Calculated properties

Compound, Space group, System, Method, Remark, Result, experiment
trigonal CrMoW3N5, P3m1, -, PBEsol+DMFT, -, maximum dynamically screened moment of a d shell in the paramagnetic state 1.705 μ_B; maximum equal-time d-shell moment 2.537 μ_B, -
orthorhombic Cu4Co10VTa, Cmmm, -, GGA-PBEsol, doubtful, ΔE_f 0.0 eV per atom, -
tetragonal AlRh2Sc3, P4/mmm, "Rh_Sc^0 center (next to 4 Al, 4 Rh and 6 Sc), 24-site supercell, all Δμ = 0 relative to the elemental phases", GGA-PBEsol, -, formation energy E_f 0.5 eV, -
orthorhombic SnNb(001), Cmcm, 4.4 Å thick layer, r2SCAN+D3(BJ), -, workfunction 4.1 eV, -
monoclinic RbCsO2Cl(010), Cm, 4.9 Å thick layer, mBEEF, doubtful: it includes the strain energy of another functional's geometry, surface energy γ 0.2 J m⁻², -
Rb2PdH2, I4/mmm, -, optPBE-vdW, -, harmonic mean of the directional hole effective masses 2.024 m_e, -
monoclinic molybdenum trioxide, Cc, -, CAM-B3LYP, -, computed E_g 6.2 eV, "MoO3 (orthorhombic alpha-MoO3, Pnma): band gap 3.2 eV"
tetragonal Pd3FeTi4(110), P4/mmm, 8.0 Å thick layer, HSE, -, workfunction 4.1 eV, -